Formula & Space group & System & Method & Remark & Result & experiment \\
\hline
SnSi4Ge5 & R3m & - & GFN1-xTB (tight binding) & doubtful: the k-mesh, or the interpolation on it, may be too coarse & electronic DOS in a window of about ±0.2 eV centered on the Fermi energy 0.064 states/eV per atom & - \\
hafnium carbide HfC & Fm-3m, No. 225 & lattice parameters set to NbC values & PBE & - & electronic DOS in a window of about ±0.2 eV centered on the Fermi energy 0.137 states/eV per atom; G_H 235.7 GPa; Young's modulus (Voigt–Reuss–Hill average) 585.3 GPa; elastic stiffness coefficient c11 818.6 GPa; elastic stiffness coefficient c12 157.3 GPa; elastic stiffness coefficient c44 187.4 GPa & unstrained HfC (B1 NaCl, Fm-3m): C12 = 114 GPa (298 K), C44 = 180 GPa (298 K); unstrained HfC (Fm-3m): shear modulus = 186 GPa (average shear modulus), Young's modulus = 421 GPa (298 K), C11 = 500 GPa \\
B2 RuZr & - & - & PBE & - & electronic DOS in a window of about ±0.2 eV centered on the Fermi energy 0.300 states/eV per atom; mean Fermi speed 6.796 10⁵ m/s & - \\
bismuth telluride BiTe & Fm-3m, No. 225 & - & PW91 & - & electronic DOS in a window of about ±0.2 eV centered on the Fermi energy 0.804 states/eV per atom; mean Fermi speed 11.74 10⁵ m/s & - \\
O2SeV2 & I4_1md, No. 109 & at a pressure of 4.5 GPa & WC & - & electronic DOS in a window of about ±0.2 eV centered on the Fermi energy 0.847 states/eV per atom; maximum spin magnetic moment on a single atom 0.000 μ_B & - \\
β′-AgZn & - & uniaxially strained by +0.75% along [110] & PBE & - & electronic DOS in a window of about ±0.2 eV centered on the Fermi energy 0.253 states/eV per atom; mean Fermi speed 14.00 10⁵ m/s & - \\
Cu2CoAl intermetallic & P3m1, No. 156 & - & PBEsol & - & electronic DOS in a window of about ±0.2 eV centered on the Fermi energy 0.724 states/eV per atom; mean Fermi speed 3.250 10⁵ m/s; spin polarization ratio near the Fermi energy -39.11 %; direction-averaged ω_p 5.211 eV; bare in-plane plasma frequency ω_p,ab 5.071 eV; Drude plasma energy ħω_p along the c axis 5.480 eV & - \\
AgCuSn2 intermetallic & Pmma, No. 51 & - & PBEsol & - & electronic DOS in a window of about ±0.2 eV centered on the Fermi energy 0.358 states/eV per atom & - \\
TaSbI & P3m1 & on the lattice of TaAsI & LDA & - & electronic DOS in a window of about ±0.2 eV centered on the Fermi energy 0.608 states/eV per atom; mean Fermi speed 4.943 10⁵ m/s & - \\
potassium yttrium nickel oxide KYNiO3 & Imm2, No. 44 & - & PBEsol & - & electronic DOS in a window of about ±0.2 eV centered on the Fermi energy 0.278 states/eV per atom & - \\
CN3Nb2Sc2 & R-3m, No. 166 & -2% isotropic strain within the (0001) plane & LDA & - & electronic DOS in a window of about ±0.2 eV centered on the Fermi energy 0.353 states/eV per atom & - \\
strontium magnesium copper antimonide SrMgCuSb2 & P3m1, No. 156 & - & LDA & - & electronic DOS in a window of about ±0.2 eV centered on the Fermi energy 0.446 states/eV per atom & - \\